First-principles data

When rhombohedral SrAu2Al [R-3m] is calculated with PET-MAD-S 1.6 (machine-learned potential), the bulk modulus is 65 GPa.
When ScIn2AlN4 [Cmmm] is calculated with SevenNet-0 (machine-learned potential), the volume is 12 Å³/atom.
We ran HSE on Rh4Sn3Pb5 [P-43m] (+2.4% uniaxial strain along [110]) and found that its volume is 23 Å³/atom.
When tetragonal RbCuS [I4/mmm] (starting from the I-4m2 structure) is calculated with r²SCAN (remark: without LO-TO splitting), the highest zone-center phonon frequency is 414 cm-1.
When Rh7Ga [Fm-3m] is calculated with DFT-LDA, the density of states within about 0.2 eV of the Fermi level is 1.067 states/eV per atom.
We ran N12 on trigonal ordered Ba0.5Sr0.5AgP [P-3m1] (-2.4% (0001) biaxial strain) and found that its energy relative to the unstrained cell is 14.31 meV/atom and its mean in-plane stress, positive in tension is -4.066 GPa.
We ran HISS on monoclinic Mo3S4SeTe [Cm] (at 2 GPa) and found that its calculated band gap is 1.3 eV.
We ran HSE on hexagonal La2Pd2GaAs [P-6m2] and found that its density of states within about 0.2 eV of the Fermi level is 0.584 states/eV per atom.
When orthorhombic PbGe3Si6 [Imm2] is calculated with r²SCAN, the density is 4.375 g/cm³, the mean distance to the nearest neighbour is 2.420 Å, the lattice constant a is 3.977 Å, the lattice constant b is 3.979 Å, the lattice constant c is 28.48 Å and the mean distance from the Pb site to its 4 nearest neighbours is 2.646 Å.
When tetragonal KLi2SbS4 [I-42m] is calculated with SevenNet-0 (machine-learned potential), the shear modulus (Hill average) is 9.67 GPa, the Young's modulus (Hill average) is 25.12 GPa, the elastic constant C11 is 39.14 GPa, the elastic constant C12 is 18.88 GPa, the elastic constant C13 is 14.70 GPa and the elastic constant C33 is 22.61 GPa.
When monoclinic AlBiO3 [C2/m] (under biaxial strain of +2% in the (001) plane, other dimensions fixed) is calculated with DFT-LDA, the energy relative to the unstrained cell is 8.361 meV/atom and the mean in-plane stress, positive in tension is 5.359 GPa.
We ran HSE on Pt2CuLi [Fm-3m] and found that its formation energy is -0.3 eV/atom.
We ran HSE on monoclinic CsCuTe [P21/m] and found that its highest zone-centre vibration of the computed cell is 276.4 cm⁻¹.
We ran GGA-PBEsol on rhombohedral ordered TiNb0.5Ta1.5N3 [R3] (with the lattice vectors of Ti2NbMo3N6) and found that its resistivity from phonons at 300 K (in the basal plane) is 12.52 μΩ cm, its resistivity from phonons at 300 K (along c) is 27.30 μΩ cm, its electron-phonon coupling constant λ is 0.307 and its electrons' mean free path at 300 K is 8.270 nm.
When rhombohedral CaAl2SnO6 [R3] is calculated with MACE-MPA-0 (machine-learned potential) (remark: without LO-TO splitting), the highest zone-center phonon frequency is 694 cm-1.
We ran r²SCAN on tetragonal RhCu3Al4 [P4/mmm] and found that its density is 6.404 g/cm³, its mean distance to the nearest neighbour is 2.557 Å, its lattice constant a is 2.991 Å, its lattice constant c is 11.63 Å and its mean distance from the Rh site to its 14 nearest neighbours is 2.742 Å.
When trigonal CsLiGeF6 [P312] (-3% (0001) biaxial strain) is calculated with SevenNet-l3i5 (machine-learned potential), the energy relative to the unstrained cell is 5.674 meV/atom and the mean in-plane stress, positive in tension is -1.813 GPa.
When TiSnO [P3m1] is calculated with vdW-DF3-opt2, the volume is 19 Å³/atom.
When orthorhombic CoGe [Pnma] is calculated with PET-OMat-S (machine-learned potential), the volume is 13 Å³/atom.
We ran GGA-PBEsol on tetragonal BaMgPt2Zn [I-4m2] and found that its bulk modulus is 81 GPa.
When monoclinic In3Ge2Bi2 [C2/m] is calculated with DFT-LDA, the volume is 27 Å³/atom.
When delafossite CuAlO2 [R-3m] is calculated with GGA-PBEsol, the volume is 10 Å³/atom. When it is measured, the volume is 10.04 Å³/atom (diffraction).
When Na2YInI6 [R3] is calculated with PET-OMat-S (machine-learned potential), the shear modulus (Hill average) is 4.69 GPa, the Young's modulus (Hill average) is 12.47 GPa, the elastic constant C11 is 17.93 GPa, the elastic constant C12 is 9.04 GPa, the elastic constant C13 is 9.39 GPa and the elastic constant C33 is 18.37 GPa.
When orthorhombic PbZnO2 [Pnma] (at 8 GPa) is calculated with HSE, the calculated smallest direct gap is 2.802 eV.